{"formula": "Al3CoNi", "sg": "P3m1", "xc": "EAM (force field)", "bulk modulus B [GPa]": 87}
{"formula": "Ga2MnS2Se2", "sg": "P1, triclinic", "xc": "PBEsol", "bulk modulus B [GPa]": 40}
{"formula": "L11 AgSbTe2", "xc": "r2SCAN", "bulk modulus B [GPa]": 54, "experiment": "AgSbTe2 (rocksalt (B1), disordered Ag/Sb, Fm-3m): bulk modulus = 45 GPa (powder, 300 K, high-pressure X-ray diffraction)"}
{"formula": "Pb2Hg3SSe4", "sg": "R3m", "xc": "MACE-MPA-0 (machine-learned potential)", "bulk modulus B [GPa]": 35}
{"formula": "CuCo3Nb2", "sg": "R-3m, rhombohedral", "xc": "r2SCAN", "bulk modulus B [GPa]": 237}
{"formula": "UAsSe", "sg": "P4/nmm, tetragonal", "xc": "PBEsol", "bulk modulus B [GPa]": 99, "experiment": "bulk modulus = 99 GPa"}
{"formula": "Pb2Ba2Sb2O", "sg": "I4/mmm, tetragonal", "xc": "SevenNet-l3i5 (machine-learned potential)", "bulk modulus B [GPa]": 37}
{"formula": "NiLu2S4", "sg": "Fd-3m", "xc": "PET-OMat-S (machine-learned potential)", "remark": "not the ground state", "bulk modulus B [GPa]": 63}